Task: estimate the r²SCAN result for hexagonal magnesium cyanamide (P63/mmc, no. 194).
Answer: lattice constant a 3.262 Å and lattice constant c 9.421 Å

Task: estimate the r²SCAN result for zinc on the copper site (next to 8 Cu) in D03 Cu3Al (dopant: Zn, 16.7%).
Answer: lattice constant a 5.825 Å, mean distance from the doped site to its 8 nearest neighbours 2.530 Å and change in volume per atom 2.205 %

Task: estimate the r²SCAN result for hexagonal Y3Rh2Zn3 (P-62m, no. 189).
Answer: lattice constant a 6.962 Å, lattice constant c 3.879 Å, density 6.820 g/cm³, mean distance to the nearest neighbour 2.788 Å and mean distance from Zn to its 10 nearest neighbours 2.993 Å

Q: What does r2SCAN+D3(BJ) give for hafnium on the titanium site in 1T-titanium diselenide (site fraction 1/9)?
A: The lattice constant a is 3.560 Å, the lattice constant c is 6.069 Å, the mean distance from the doped site to its 6 nearest neighbours is 2.629 Å and the change in volume per atom is 1.851 %.

Task: estimate the r²SCAN result for scandium on the hafnium site in orthorhombic HfPdSi (Pnma, no. 62) (site fraction 1/8).
Answer: lattice constant a 6.574 Å, lattice constant b 3.875 Å, lattice constant c 7.571 Å, mean distance from the doped site to its 15 nearest neighbours 3.046 Å and change in volume per atom 0.311 %

Q: What does r²SCAN give for tetragonal MgLa4Zn (P4/mmm, no. 123)?
A: The lattice constant a is 3.908 Å and the lattice constant c is 12.41 Å.

Q: What does r²SCAN give for Cl substituting for S in a sheet of YSI (1 in 12)?
A: The lattice constant a is 4.190 Å, the lattice constant b is 5.373 Å, the height between the outermost atoms is 6.667 Å, the mean distance from the doped site to its 4 nearest neighbours is 2.866 Å and the change in area per atom is 0.453 %.

Q: What does r²SCAN give for Zn substituting for Hg in beta-HgS (F-43m) (1 in 16)?
A: The lattice constant a is 5.893 Å, the mean distance from the doped site to its 4 nearest neighbours is 2.358 Å and the change in volume per atom is -1.814 %.

Task: estimate the r²SCAN result for BaAs3 (P21/c).
Answer: lattice constant a 6.756 Å, lattice constant b 8.075 Å, lattice constant c 8.854 Å, density 5.146 g/cm³, mean distance to the nearest neighbour 2.677 Å and β of the conventional cell 104.6 °

Q: What does r²SCAN give for Ag substituting for Mg (site 3 of 3) in Mg5ZnO6 (R3) (1 in 20)?
A: The lattice constant a is 5.733 Å, the lattice constant c is 15.06 Å, the mean distance from the doped site to its 4 nearest neighbours is 2.205 Å and the change in volume per atom is 0.922 %.

Q: What does r²SCAN give for Cu substituting for Zn in Sr3ZnPtO6 (R-3c) (1 in 4)?
A: The lattice constant a is 9.601 Å, the lattice constant c is 11.26 Å, the mean distance from the doped site to its 6 nearest neighbours is 2.267 Å and the change in volume per atom is 0.296 %.

Task: estimate the r²SCAN result for YPt5Al2 (Fmmm).
Answer: lattice constant a 5.789 Å, lattice constant b 5.791 Å, lattice constant c 15.08 Å, density 14.69 g/cm³, mean distance to the nearest neighbour 2.654 Å and mean distance from Al to its 12 nearest neighbours 2.694 Å

Task: estimate the r²SCAN result for tetragonal Ca4AsS2Cl (I4/mmm, no. 139).
Answer: lattice constant a 5.772 Å and lattice constant c 11.70 Å

Q: What does HSE give for tellurium on the indium site (site 1 of 2) in monoclinic indium vanadate (C2/m, no. 12) (dopant: Te, 12.5%)?
A: The lattice constant a is 10.19 Å, the lattice constant b is 9.601 Å, the lattice constant c is 7.015 Å, the mean distance from the doped site to its 6 nearest neighbours is 2.328 Å and the change in volume per atom is 1.259 %.

Q: What does r²SCAN give for tungsten on the scandium site in cubic Sc2IrCu (Fm-3m, no. 225) (site fraction 1/16)?
A: The lattice constant a is 6.433 Å, the mean distance from the doped site to its 8 nearest neighbours is 2.655 Å and the change in volume per atom is -0.454 %.

Task: estimate the r²SCAN result for bismuth on the mercury site in zinc-blende mercury telluride (site fraction 1/16).
Answer: lattice constant a 6.629 Å, mean distance from the doped site to its 4 nearest neighbours 3.045 Å and change in volume per atom 2.293 %

Q: What does r²SCAN give for Al substituting for Ga (next to 6 Cr, 4 Ga and 4 Mn) in Cr3MnGa2 (P4mm) (1 in 8)?
A: The lattice constant a is 2.908 Å, the lattice constant c is 8.535 Å, the mean distance from the doped site to its 14 nearest neighbours is 2.688 Å and the change in volume per atom is 0.015 %.

Task: estimate the r²SCAN result for monoclinic NbMo6 (C2/m, no. 12).
Answer: lattice constant a 7.773 Å, lattice constant b 4.483 Å, lattice constant c 6.916 Å, density 9.933 g/cm³, mean distance to the nearest neighbour 2.723 Å and mean distance from Mo to its 8 nearest neighbours 2.746 Å

Q: What does r²SCAN give for tetragonal Mg2CdZn2Te5 (I-4m2, no. 119)?
A: The lattice constant a is 4.468 Å and the lattice constant c is 31.98 Å.

Task: estimate the GGA-PBEsol result for orthorhombic YGa (Cmcm, no. 63).
Answer: lattice constant a 4.278 Å, lattice constant b 10.78 Å, lattice constant c 4.015 Å, density 5.687 g/cm³ and mean distance to the nearest neighbour 2.800 Å
As measured, it has a = 4.302, b = 10.86, c = 4.073 Å (on the paper's own axes).

Q: What does GGA-PBEsol give for cubic Mg6GeO8 (Fm-3m, no. 225)?
A: The lattice constant a is 8.400 Å, the density is 3.882 g/cm³, the mean distance to the nearest neighbour is 2.015 Å and the mean distance from Mg to its 6 nearest neighbours is 2.105 Å.

Q: What does r²SCAN give for zirconium on the tantalum site in trigonal Ti3Ta2NbRu6 (P-3m1, no. 164) (site fraction 1/8)?
A: The lattice constant a is 4.407 Å, the lattice constant c is 10.81 Å, the mean distance from the doped site to its 8 nearest neighbours is 2.737 Å and the change in volume per atom is 0.434 %.

Q: What does r²SCAN give for monoclinic FeAg2ZnO4 (P2/m, no. 10)?
A: The lattice constant a is 5.204 Å, the lattice constant b is 3.028 Å and the lattice constant c is 6.483 Å.

Task: estimate the r²SCAN result for orthorhombic Au8Ag3Ga2 (Cmmm, no. 65).
Answer: lattice constant a 7.831 Å, lattice constant b 15.59 Å, lattice constant c 4.004 Å, density 13.85 g/cm³, mean distance to the nearest neighbour 2.690 Å and shortest distance between two atoms 2.619 Å